First-principles data

When Sr3PbSe4 in Pmmm is calculated with r²SCAN, the mean atomic volume is 30.6 A^3/atom.

We ran GGA-PBEsol on Li2ZnSiS4 in Pmn21 and found that its ε(0) is 7.4.

When the Zr-Rh-Pd-Pt compound ZrRhPdPt in Pmmm is calculated with HSE, the ΔH_f is -1.04 eV atom⁻¹.

We ran MACE-MPA-0 (machine-learned potential) on barium silicide (BaSi) in Cmcm and found that its ΔH_f is -0.43 eV atom⁻¹. In the lab, it shows a formation enthalpy of -100 kJ/mol, or -0.519 eV per atom (give or take 0.03, by Knudsen effusion).

We ran SevenNet-l3i5 (machine-learned potential) on Rb2LiZrOF5 in I4mm and found that its B_0 is 36 GPa.

When Lu4CS3 in I4/mmm (in the Sc4CS3 lattice) is calculated with HSE, the calculated energy gap is 0.00 eV.

We ran PET-OMat-S (machine-learned potential) on the Pt-Rh compound PtRh5 in P-62m and found that its frequency of the lowest Γ-point optical mode (negative values denote imaginary frequencies) is 114.5 cm^-1.

We ran LDA on Cs5AuO2Te in P4/mmm (remark: without LO-TO splitting) and found that its maximum zone-center phonon frequency (no LO-TO splitting) is 600 cm^-1.